Simulation summary

DFT (PBEsol) run on strontium titanium molybdenum oxide (Sr₂TiMoO₆) (space group #87), +2% biaxial strain parallel to (110) finished: density of states within about 0.2 eV of the Fermi energy = 0.337 states/eV per atom, max. atomic spin moment m_s = 0.000 Bohr magnetons, elastic strain energy = 11.98 meV/atom, average in-plane stress (tensile positive) = 7.469 GPa
DFT (PBEsol) run on SnSiO4 (space group P21), +2.4% uniaxial strain along [100] finished: hole eff. mass (directional harmonic avg.) = 4.474 m0, elastic strain energy = 0.384 meV/atom, longitudinal stress in uniaxial tension (+) or compression (−) = 0.672 GPa
AM05 run on niobium phosphide (space group #194), initialized in the wurtzite phase finished: average volume per atom = 19 Å³ per atom
DFT (PBE) run on YInGa2O6 (space group Cm), -2.4% uniaxial strain along [100] finished: maximum first-shell bond length around gallium = 2.182 Å, average Poisson strain = 0.675 %
PET-OMat-S (machine-learned potential) run on cadmium thioaluminate (space group #227), with the lattice vectors of ZnAl₂S₄ (remark: without LO-TO splitting) finished: ω_max(Γ) = 467 cm-1; vs lab value: unstrained CdAl2S4 (I-4): highest zone-centre phonon 449 cm⁻¹ (single crystal, Raman scattering)
DFT (PBEsol) run on ordered TiNiGe₀.₅Si₁.₅ (space group #6) finished: D_calc = 5.661 g/cm^3, mean NN distance = 2.400 Å, cell length a = 5.890 Å, unit cell dimension b = 2.836 Å, lattice parameter c = 6.498 Å, conventional-cell β = 91.32 °
PBEsol+U run on CuFeC2O6 (space group R-3) finished: max. atomic spin moment m_s = 4.125 Bohr magnetons
SevenNet-l3i5 (machine-learned potential) run on zirconium titanium vanadium carbide (Zr₂TiVC₄) (space group #47) finished: average volume per atom = 12 Å³ per atom
DFT (PBE) run on hcp cadmium (space group #194) finished: average volume per atom = 22 Å³ per atom; vs lab value: volume 21.59 Å³/atom (diffraction)
DFT (PBE) run on ordered In₀.₅Ga₀.₅AlSe₃ (space group #164) (remark: doubtful: it includes the strain energy of another functional's geometry) finished: enthalpy of formation = -0.5 eV/atom
DFT (r2SCAN) run on austenite (iron) (remark: doubtful) finished: average volume per atom = 12 Å³ per atom; vs lab value: volume 11.58 Å³/atom (diffraction)
GFN1-xTB (tight binding) run on ordered W₀.₅Mo₀.₅SSe (space group #8), uniaxial strain ∥ [001]: +3.6% finished: average volume per atom = 19 Å³ per atom
PW91 run on ordered PbHf₀.₅Ti₀.₅O₃ (space group #38) finished: enthalpy of formation = -2.4 eV/atom
DFT (PBE) run on molybdenum boride (Mo₃B) (space group #63) finished: enthalpy of formation = -0.2 eV/atom
DFT (r2SCAN) run on ordered Cd₀.₇₅Zn₀.₂₅S₀.₅Se₀.₅ (space group #6), uniaxial strain ∥ [010]: +1.5% finished: CBM effective mass = 0.13 m0
DFT (PBEsol) run on DyFeNi4 (space group P-6m2) finished: enthalpy of formation = -0.2 eV/atom
HSE06@PBE run on I₃Li₆N (space group #87) finished: calculated lowest direct band-gap energy E_dir = 3.732 eV
DFT (r2SCAN) run on ordered PbHf₀.₅Zr₀.₅O₃ (space group #107) finished: CBM effective mass = 0.33 m0
PBE0@PBE run on yttrium orthoaluminate (space group #167), +1% biaxial strain parallel to (0001) finished: calculated band gap = 7.7 eV
PBEsol+D3 run on gallium selenide, nanosheet finished: electron affinity (EA) = 3.7 eV
DFT-LDA run on vanadium monosulfide (space group #225) (remark: not the ground state) finished: density of states within about 0.2 eV of the Fermi energy = 1.239 states/eV per atom, avg. Fermi velocity v_F = 3.542 10⁵ m/s, electron spin polarization in an energy window around E_F = 35.63 %, max. atomic spin moment m_s = 1.408 Bohr magnetons
DFT (PBE) run on CoPt (space group Pm-3m) finished: density of states within about 0.2 eV of the Fermi energy = 1.625 states/eV per atom, avg. Fermi velocity v_F = 2.454 10⁵ m/s, electron spin polarization in an energy window around E_F = -86.64 %, max. atomic spin moment m_s = 1.965 Bohr magnetons; vs lab value: CoPt (P4/mmm): ordered moment 1.7 μB (powder, for Co, neutron diffraction)
AM05 run on Rh-Cu-Al compound RhCuAl₂ (space group #123), with the lattice vectors of NiCuAl₂ finished: density of states within about 0.2 eV of the Fermi energy = 0.271 states/eV per atom, avg. Fermi velocity v_F = 7.445 10⁵ m/s
rev-vdW-DF2 run on AlB₄N₅ (space group #8) finished: lowest optical phonon frequency at Γ (imaginary shown as negative) = 124.5 cm-1
PET-OMat-S (machine-learned potential) run on hafnium titanium vanadium nitride (HfTiVN₃) (space group #107), +2.4% biaxial strain parallel to (001) finished: average volume per atom = 11 Å³ per atom
MACE-MPA-0+D3(BJ) (machine-learned potential) run on NaCoO2 (space group P-3m1) finished: relative energy E_rel (reference: R3̄m structure) = 27.37 meV/atom
DFT (PBE) run on barium calcium silicide (BaCa₄Si₃) (space group #123) finished: elastic tensor component C33 = 76.92 GPa, elastic tensor component C44 = 24.22 GPa, polycrystalline Poisson's ratio ν (Hill average) = 0.231, longitudinal wave speed c_L in a polycrystal = 5.133 km s⁻¹, polycrystalline transverse sound velocity = 3.037 km s⁻¹, θ_D^el = 321.6 K
GFN1-xTB (tight binding) run on C₇Si₆Ti (space group #160), uniaxial [0001] strain of +1.5%, laterally clamped finished: hole eff. mass (directional harmonic avg.) = 1.242 m0, elastic strain energy = 2.897 meV/atom, longitudinal stress in uniaxial tension (+) or compression (−) = 5.428 GPa
DFT-LDA run on Ti-Nb-Cu compound TiNbCu₄ (space group #216), +3% (001) biaxial strain, out-of-plane dimension fixed finished: mean NN distance = 2.551 Å, minimum first-shell distance around Ti = 2.811 Å, maximum first-shell bond length around titanium = 2.981 Å
revPBE run on CGeSn₂ (space group #115) finished: calculated band gap = 0.0 eV
r²SCAN+SOC run on HfTi3N4 (space group Pm-3m) finished: density of states within about 0.2 eV of the Fermi energy = 0.417 states/eV per atom
DFT (r2SCAN) run on Zn3InAlO6 (space group R3m), +1% biaxial strain in the (0001) plane, other dimensions held finished: mean NN distance = 1.962 Å, minimum first-shell distance around O = 1.876 Å, maximum first-shell bond length around oxygen = 2.195 Å